Simulation summary

- hP12-tungsten diboride: r2SCAN thermal expansion at 300 K (a) 3.9 ppm/K, thermal expansion at 300 K (b) 3.9 ppm/K, thermal expansion at 300 K (c) 6.6 ppm/K [measured: linear thermal expansion coefficient 3.6 10⁻⁶/K (in the basal plane, 300 K, high-temperature X-ray powder diffraction), linear thermal expansion coefficient 4.2 10⁻⁶/K (along c, 300 K, high-temperature X-ray powder diffraction)]